DFT results

Zn$_2$Sn$_2$Sb$_3$As [No. 5] | HSE06+SOC | S (undoped, third-best conducting axis, 300 K): -515 μV K⁻¹ | S (undoped, third-best conducting axis, 600 K): -265 μV K⁻¹ | S (undoped, third-best conducting axis, 900 K): -168 μV K⁻¹
Cu2ScO4 [I41/a] | r2SCAN and PBEsol+U | ν of the strongest IR band: 506 cm⁻¹ | IR intensity of the most intense mode: 1009 km/mol | total infrared absorption intensity: 4105 km/mol | wavenumber of the highest-lying longitudinal polar phonon: 644 cm⁻¹
Ti$_3$ZnN [No. 63] | r2SCAN | vibrational free energy F$_{vib}$ at T = 50 K: 54 meV/atom | vibrational free energy F$_{vib}$ at T = 100 K: 52 meV/atom | vibrational free energy F$_{vib}$ at T = 200 K: 42 meV/atom | vibrational free energy F$_{vib}$ at T = 298 K: 23 meV/atom | vibrational free energy F$_{vib}$ at T = 600 K: -73 meV/atom | vibrational free energy F$_{vib}$ at T = 1000 K: -258 meV/atom
BaNb$_2$O$_6$ (barium metaniobate) [No. 162] | r2SCAN | cell volume per atom: 16 A^3/atom [lab value: BaNb2O6 (P21/c): volume = 13.86 Å³/atom (diffraction)]
C$_2$H$_6$SeSCl$_2$ [No. 4] | r2SCAN and r2SCAN+rVV10 | wavenumber of the highest-lying longitudinal polar phonon: 3165 cm⁻¹
antifluorite rubidium oxide, at a temperature of 300 K | r2SCAN+rVV10 | upper cut-off frequency enclosing 50% of the integrated spectral thermal conductivity κ(ω): 56 cm⁻¹ | upper cut-off frequency enclosing 90% of the integrated spectral thermal conductivity κ(ω): 108 cm⁻¹
CaTi2O2(PO4)2 [Fdd2] | r2SCAN (remark: signs depend on the cell's orientation) | 33 component of the linear electro-optic tensor r: -17.4 pm/V | 51 component of the linear electro-optic tensor r: -14.8 pm/V | 13 component of the linear electro-optic tensor r: -9.28 pm/V | 23 component of the linear electro-optic tensor r: -2.83 pm/V | 42 component of the linear electro-optic tensor r: -0.26 pm/V
chalcopyrite-type NaPN$_2$, at a temperature of 300 K | r2SCAN | median phonon MFP for thermal transport: 59 nm | median v$_g$ of heat-carrying phonons: 5.0 km/s | median τ$_{ph}$ (heat carriers): 11 ps
CaNi$_2$O$_4$ [No. 13], at a temperature of 300 K | r2SCAN+U | κ$_L$,a: 6.2 W/m·K | lattice thermal conductivity along the b axis: 9.2 W/m·K | lattice thermal conductivity along the c axis: 6.2 W/m·K
chalcopyrite MgSnAs$_2$ [No. 122], electron transport | r2SCAN+SOC | Seebeck coefficient α for a doping density of 1e+18/cm³ at 900 K: -367 μV K⁻¹ | Seebeck coefficient α for a doping density of 1e+19/cm³ at 900 K: -195 μV K⁻¹ | Seebeck coefficient α for a doping density of 1e+20/cm³ at 900 K: -132 μV K⁻¹
SrMnSbF [No. 129] | r2SCAN | pressure coefficient dω/dp of the highest optical phonon: 7.6 cm-1/GPa | −∂ln ν/∂ln V for the topmost phonon mode: 1.43 | lowest mode Grüneisen parameter γ$_i$, excluding modes below 50 cm-1: 0.5 | bulk modulus (K): 49 GPa
HfP$_2$ (hafnium diphosphide) [No. 62], electron transport | HSE06+SOC | Seebeck coefficient α for a doping density of 1e+18/cm³ at 300 K: 1 μV K⁻¹ | Seebeck coefficient α for a doping density of 1e+19/cm³ at 300 K: 1 μV K⁻¹ | Seebeck coefficient α for a doping density of 1e+20/cm³ at 300 K: 0 μV K⁻¹ | Seebeck coefficient α for a doping density of 1e+21/cm³ at 300 K: -6 μV K⁻¹
Sc$_2$Te$_3$ (scandium(III) telluride) [No. 12], at a temperature of 300 K | r2SCAN+rVV10 | median phonon MFP for thermal transport: 55 nm | median v$_g$ of heat-carrying phonons: 1.9 km/s | median τ$_{ph}$ (heat carriers): 26 ps
Ho$_6$WO$_{12}$ [No. 148], at a temperature of 600 K | r2SCAN | upper cut-off frequency enclosing 50% of the integrated spectral thermal conductivity κ(ω): 53 cm⁻¹ | upper cut-off frequency enclosing 90% of the integrated spectral thermal conductivity κ(ω): 191 cm⁻¹
MnFe3O5 [Cmcm] | r2SCAN+U | mean phonon frequency ⟨ω⟩ for Mn atoms: 173 cm⁻¹ | mean phonon frequency ⟨ω⟩ for Fe atoms: 229 cm⁻¹ | mean phonon frequency ⟨ω⟩ for O atoms: 405 cm⁻¹
Lu2(CN2)3 [R-3c] | r2SCAN (remark: without LO-TO splitting) | top zone-centre optical mode: 2273 cm⁻¹ [lab value: highest zone-centre phonon = 2080 cm⁻¹ (infrared)]
LiLa$_4$AuO$_8$ [No. 65] | r2SCAN | rms displacement u$_{rms}$ of Au along [100] at T = 298 K: 0.063 angstrom | Au rms displacement from equilibrium along b, ⟨u_b²⟩^(1/2), at 298 K: 0.071 angstrom | u$_{rms}$,∥c(Au, 298 K): 0.063 angstrom | rms displacement u$_{rms}$ of O along [100] at T = 298 K: 0.085 angstrom | O rms displacement from equilibrium along b, ⟨u_b²⟩^(1/2), at 298 K: 0.097 angstrom | u$_{rms}$,∥c(O, 298 K): 0.085 angstrom
Cd$_3$BeTe$_4$ [No. 121], at a temperature of 300 K | r2SCAN+rVV10 | cubic anharmonic force as a percentage of the harmonic force at classical thermal displacements: 22 | 4ph percentage of the scattering rate of heat-carrying modes: 21 | wave-like tunneling share of κ$_L$ in percent: 2
Cu$_2$ZnSnS$_4$ (CZTS) [No. 31] | r2SCAN | binding energy E$_b$ of the Frohlich hole polaron: 15 meV | electron polaron binding energy (Fröhlich model): 6 meV
ordered Zr$_{0.5}$Ti$_{0.5}$S$_3$ [No. 6] | r2SCAN+rVV10 (remark: without LO-TO splitting) | top zone-centre optical mode: 573 cm⁻¹
Pb$_2$(SeO$_4$)F$_2$ [No. 15] | r2SCAN | root-mean-square displacement of Pb along one axis at 298 K: 0.123 angstrom | root-mean-square displacement of Se along one axis at 298 K: 0.100 angstrom | root-mean-square displacement of O along one axis at 298 K: 0.136 angstrom | root-mean-square displacement of F along one axis at 298 K: 0.145 angstrom
BaGaPO [No. 156] | r2SCAN | u$_{rms}$,∥c(Ba, 298 K): 0.138 angstrom | 298 K rms displacement ⟨u_⊥c²⟩^(1/2) of barium atoms: 0.100 angstrom | u$_{rms}$,∥c(Ga, 298 K): 0.090 angstrom | 298 K rms displacement ⟨u_⊥c²⟩^(1/2) of gallium atoms: 0.096 angstrom | u$_{rms}$,∥c(P, 298 K): 0.104 angstrom | 298 K rms displacement ⟨u_⊥c²⟩^(1/2) of phosphorus atoms: 0.087 angstrom
C$_{18}$H$_{12}$N$_6$O$_4$Zn [No. 5] | r2SCAN+rVV10 and r2SCAN | main Raman peak position: 1397 cm⁻¹ | percentage share of the strongest Raman line in the spectrum's area: 13 | Raman efficiency dS/dΩ of the most intense line: 190 ×10⁻⁹ per cm per sr | Raman efficiency summed over all modes: 1500 ×10⁻⁹ per cm per sr | orientationally averaged clamped-ion permittivity: 2.87
TmMgGa [No. 189], electron transport | r2SCAN+SOC (remark: The undoped crystal's own electrons and holes change the coefficient by 10 μV/K or more up to 10²¹ per cm³ at 300 K, up to 10²¹ at 600 K and up to 10²¹ at 900 K, and the second set's often at heavier doping and lower temperature too. Those values hang on the overlap, and on giving electrons and holes the same relaxation time. r2SCAN can close a real gap. In the DFT code and without spin-orbit coupling, HSE06 gives these bands no gap) | Seebeck coefficient α for a doping density of 1e+18/cm³ at 900 K: -38 μV K⁻¹ | Seebeck coefficient α for a doping density of 1e+19/cm³ at 900 K: -39 μV K⁻¹ | Seebeck coefficient α for a doping density of 1e+20/cm³ at 900 K: -42 μV K⁻¹ | Seebeck coefficient α for a doping density of 1e+21/cm³ at 900 K: -55 μV K⁻¹
SrFe3O(PO4)3 [P21/m], at 300 K | r2SCAN+U | intragranular κ$_{lat}$ along the a axis (grain size 100 nm): 1.3 W/m·K | single-grain lattice thermal conductivity κ$_l$ (b axis, 100 nm grain): 3.2 W/m·K | c-axis lattice thermal conductivity of a single 100 nm grain: 1.5 W/m·K
WMoSeS$_3$ [No. 156] | r2SCAN+rVV10 | cell volume per atom: 19 A^3/atom
Ca5Ga2Sb6 [Pbam], electrons | HSE06+SOC | Seebeck coefficient α for a doping density of 1e+18/cm³ at 300 K: -463 μV K⁻¹ | Seebeck coefficient α for a doping density of 1e+19/cm³ at 300 K: -274 μV K⁻¹ | Seebeck coefficient α for a doping density of 1e+20/cm³ at 300 K: -101 μV K⁻¹ | Seebeck coefficient α for a doping density of 1e+21/cm³ at 300 K: -6 μV K⁻¹
In6S7 [P21/m] | r2SCAN+SOC (remark: The undoped crystal's own electrons and holes change the coefficient by 10 μV/K or more up to 10¹⁸ per cm³ at 600 K and up to 10¹⁹ at 900 K, and the second set's often at heavier doping and lower temperature too. Those values, of which some even have their sign reversed, hang on the gap, and on giving electrons and holes the same relaxation time. r2SCAN usually makes a gap too narrow. HSE06 gives these bands a gap of 0.81 eV) | Seebeck coefficient along the most conductive principal axis at 300 K without doping: -273 μV K⁻¹ | Seebeck coefficient along the most conductive principal axis at 600 K without doping: -161 μV K⁻¹ | Seebeck coefficient along the most conductive principal axis at 900 K without doping: -132 μV K⁻¹ | Seebeck coefficient α without doping (second most conductive axis, T = 300 K): 230 μV K⁻¹ | Seebeck coefficient α without doping (second most conductive axis, T = 600 K): 151 μV K⁻¹ | Seebeck coefficient α without doping (second most conductive axis, T = 900 K): 92 μV K⁻¹
Yb$_2$O$_2$(CN$_2$) [No. 164] | r2SCAN and HSE06 | high-frequency dielectric constant: 3.76 | lattice contribution to the permittivity ε$_{latt}$: 7.31 | optical refractive index: 1.94 | optical anisotropy Δn: 0.302 | below-bandgap Fresnel reflectance: 0.102 | electronic contribution to the polarizability: 10.6 Å³ per formula unit
Zn$_3$BeS$_4$ [No. 121], electron transport | HSE06+SOC | maximum power factor per unit relaxation time (PF/τ) at 300 K: 6.5 ×10¹⁰ W/(m K² s) | maximum power factor per unit relaxation time (PF/τ) at 600 K: 23 ×10¹⁰ W/(m K² s) | maximum power factor per unit relaxation time (PF/τ) at 900 K: 45 ×10¹⁰ W/(m K² s)
La2SnO2S3 [Pnma] | r2SCAN | ν of the strongest IR band: 274 cm⁻¹ | IR intensity of the most intense mode: 1419 km/mol | total infrared absorption intensity: 5731 km/mol | wavenumber of the highest-lying longitudinal polar phonon: 519 cm⁻¹
Zr$_2$NiRuBi$_2$ [No. 122] | r2SCAN+SOC (remark: The undoped crystal's own electrons and holes change the coefficient by 10 μV/K or more up to 10¹⁸ per cm³ at 600 K and up to 10¹⁹ at 900 K, and the second set's often at heavier doping and lower temperature too. Those values, of which some even have their sign reversed, hang on the gap, and on giving electrons and holes the same relaxation time. HSE06 gives these bands a gap of 0.67 eV) | undoped electrical conductivity over relaxation time along the a axis at 300 K: 6.3e-05 ×10¹⁸ per Ω m s | undoped electrical conductivity over relaxation time along the a axis at 600 K: 0.035 ×10¹⁸ per Ω m s | undoped electrical conductivity over relaxation time along the a axis at 900 K: 0.41 ×10¹⁸ per Ω m s | σ$_c$/τ (undoped, 300 K): 5.3e-05 ×10¹⁸ per Ω m s | σ$_c$/τ (undoped, 600 K): 0.024 ×10¹⁸ per Ω m s | σ$_c$/τ (undoped, 900 K): 0.25 ×10¹⁸ per Ω m s